First-principles data

scheelite ReRbO₄; SevenNet-0 (machine-learned potential); average volume per atom 20.1 A^3/atom
chalcopyrite MgSiP2 [I-42d]; r2SCAN meta-GGA; average volume per atom 20.8 A^3/atom [experiment: volume = 20.65 Å³/atom (diffraction)]
Zn₄Pt₄RhIr₃Sc₄ [P4̄3m]; r2SCAN meta-GGA; average volume per atom 15.3 A^3/atom
Pb3Sc4O9 [R-3m]; r2SCAN meta-GGA; average volume per atom 14.0 A^3/atom
Y5TiN6 [C2/m]; DFT (PBEsol); average volume per atom 13.3 A^3/atom
Cr8BC3 [C2]; r2SCAN meta-GGA; average volume per atom 8.9 A^3/atom
Zn₂HgS₂Se [P3m1]; r2SCAN meta-GGA; average volume per atom 22.7 A^3/atom
Be₈S₇O [Imm2]; SevenNet-0 (machine-learned potential); average volume per atom 13.7 A^3/atom
ZrHf₂O [C2]; r2SCAN meta-GGA; average volume per atom 17.3 A^3/atom
Al₅V₄ [I4/mmm]; PET-OMat-S (machine-learned potential); average volume per atom 14.5 A^3/atom
Bi₂Ni₄Sb₂AsP₃ [P1]; DFT (PBEsol); average volume per atom 17.3 A^3/atom
MnLaSbO₆ [P312]; SevenNet-l3i5 (machine-learned potential); average volume per atom 13.6 A^3/atom
Sn₄Se₅ [I4/m]; DFT (PBEsol); average volume per atom 26.6 A^3/atom
PtHg4Cu3 [Pmmm]; SevenNet-0 (machine-learned potential); average volume per atom 17.5 A^3/atom
Hf2ScPt2Ag3 [Amm2]; r²SCAN-L; average volume per atom 19.1 A^3/atom
Mo₂Ta₅ [R3̄m]; r2SCAN meta-GGA; average volume per atom 17.2 A^3/atom